Simulation summary

r2SCAN with spin–orbit coupling predicts that Y₂Ti₂O₅Se₂ (I4/mmm, #139) (remark: The undoped crystal's own electrons and holes change the coefficient by 10 μV/K or more up to 10¹⁹ per cm³ at 600 K and up to 10²⁰ at 900 K, and the second set's often at heavier doping and lower temperature too. Those values, of which some even have their sign reversed, hang on the gap, and on giving electrons and holes the same relaxation time. r2SCAN usually makes a gap too narrow. HSE06 gives these bands a gap of 1.13 eV) has an intrinsic electron or hole concentration at 300 K of 1.6e+16 cm^-3, an intrinsic electron or hole concentration at 600 K of 2.3e+18 cm^-3 and an intrinsic electron or hole concentration at 900 K of 1.7e+19 cm^-3.

DFT (r2SCAN) predicts that rock-salt CdS has a pressure dependence ∂ν_i/∂P of the highest-frequency vibration of 7.7 cm-1/GPa, a Grüneisen parameter γ_i of the highest-wavenumber mode of 4.60, a γ_min for phonon modes with ω ≥ 50 cm-1 of 4.6 and a volumetric elastic modulus of 82 GPa. In the lab, CdS (greenockite, P63mc) shows a bulk modulus of 62.7 GPa (single crystal, 298 K, adiabatic).

r2SCAN+rVV10 gives Ba₄HfAs₄ (P4₂/nmc, #137) (at 600 K) a lattice heat conductivity of 0.70 W/(m·K), a monoisotopic lattice thermal conductivity of 0.70 W/(m·K), a κ_L at 100 nm grain size of 0.58 W/(m·K), a lattice thermal diffusivity of 0.59 mm²/s, a C_V of 1.18 MJ/(m³ K) and a C_v-weighted anharmonic phonon linewidth as % of frequency of 5.4.

r2SCAN+U gives LuFe2O4 (Pm) a magnetization M of 0.0 μB per atom. In experiments on LuFe2O4 (charge-ordered layered rhombohedral-derived, R-3m), the saturation moment per atom is 0.4143 μB (magnetisation).

r2SCAN with spin–orbit coupling gives electron carriers in Zn₃BeTe₄ (I-42m, #121) a Seebeck coefficient α for a doping density of 1e+18/cm³ at 300 K of -436 μV K⁻¹, a Seebeck coefficient α for a doping density of 1e+19/cm³ at 300 K of -255 μV K⁻¹, a Seebeck coefficient α for a doping density of 1e+20/cm³ at 300 K of -132 μV K⁻¹ and a Seebeck coefficient α for a doping density of 1e+21/cm³ at 300 K of -56 μV K⁻¹.

r2SCAN+U+rVV10 predicts that FeOCl (Pmmn, #59) has a magnetization M of 0.0 μB per atom.

HSE06 with spin–orbit coupling gives valence-band holes in ScInTe₃ (Cmc2₁, #36) a (PF/τ)_max (300 K) of 3.7 ×10¹⁰ W/(m K² s), a (PF/τ)_max (600 K) of 11 ×10¹⁰ W/(m K² s) and a (PF/τ)_max (900 K) of 19 ×10¹⁰ W/(m K² s).

r2SCAN with spin–orbit coupling gives electron carriers in delafossite AgInO₂ (R-3m, #166) (remark: The undoped crystal's own electrons and holes change the coefficient by 10 μV/K or more up to 10¹⁹ per cm³ at 900 K, and the second set's often at heavier doping and lower temperature too. Those values hang on the gap, and on giving electrons and holes the same relaxation time. r2SCAN usually makes a gap too narrow. HSE06 gives these bands a gap of 1.61 eV) a Seebeck coefficient α for a doping density of 1e+18/cm³ at 600 K of -432 μV K⁻¹, a Seebeck coefficient α for a doping density of 1e+19/cm³ at 600 K of -247 μV K⁻¹ and a Seebeck coefficient α for a doping density of 1e+20/cm³ at 600 K of -90 μV K⁻¹.